Computed values

* L21 Pd2MnSn: MS2 volume 16 Å3/atom; vs measured: volume = 16.25 Å³/atom (diffraction)
* monoclinic WO2 (P2_1/c): revPBE+D3 volume 11 Å3/atom; vs measured: volume = 11.09 Å³/atom (diffraction)